First-principles data

[PET-OMat-S (machine-learned potential)] monoclinic NiZrHf₂Si₄ (Pm): bulk modulus = 127 GPa
[r2SCAN] rhombohedral GaBAs₂ (R3m) (remark: without LO-TO splitting): top zone-centre optical mode = 645 cm⁻¹
[LDA] monoclinic cobalt(II) chloride (CoCl₂) (C2/m) (remark: not the ground state; doubtful: it includes the strain energy of another functional's geometry): ΔHf = -0.6 eV atom⁻¹; vs expt.: CoCl2 (R-3m): formation enthalpy = -77.8 kcal/mol (298 K)
[LDA] rhombohedral FeY₂NaO₆ (R3̄), +3% uniaxial strain along [0001], other dimensions held: magnetic moment per atom = 0.3 Bohr magnetons per atom
[PBE] H2PbFe2As2O10 (C2/m), -3% biaxial strain in the (100) plane: lattice constant a = 9.491 Å, b-axis lattice constant = 6.068 Å, c-axis lattice parameter = 7.496 Å, theoretical density = 5.308 g/cm^3, mean nearest-neighbour distance = 1.612 Å, minimum distance from As to its nearest neighbors = 1.688 Å; vs expt.: H2PbFe2As2O10 (C2/m): a = 9.066, b = 6.286, c = 7.564 Å (X-ray structure refinement, on the paper's own axes); unstrained H2PbFe2As2O10 (carminite, Cccm): density = 5.22 g/cm³ (natural mineral, minor P and S)
[PBE] fluorite-type Sn₂Pt (remark: without LO-TO splitting): top zone-centre optical mode = 134 cm⁻¹
[WC] GST124 (GeSb₂Te₄), ultrathin sheet (remark: doubtful): VBM depth below vacuum = 4.7 eV
[SevenNet-l3i5+D3(BJ) (machine-learned potential)] trigonal PtSnS₂Se₂ (P3m1), +1.12% shear strain between [11-20] and [0001]: strain-induced change in total energy = 0.176 meV/atom, tangential stress = 0.242 GPa